First-principles data

We ran DFT-r2SCAN on tetragonal BaZnGe (barium zinc germanide) (I4_1md) and found that its volume per atom is 27 A^3/atom. In experiments on BaZnGe (P63/mmc), the volume is 27.68 Å³/atom (diffraction).
When orthorhombic intermetallic La2NiAu (Amm2) is calculated with DFT-r2SCAN, the volume per atom is 26 A^3/atom.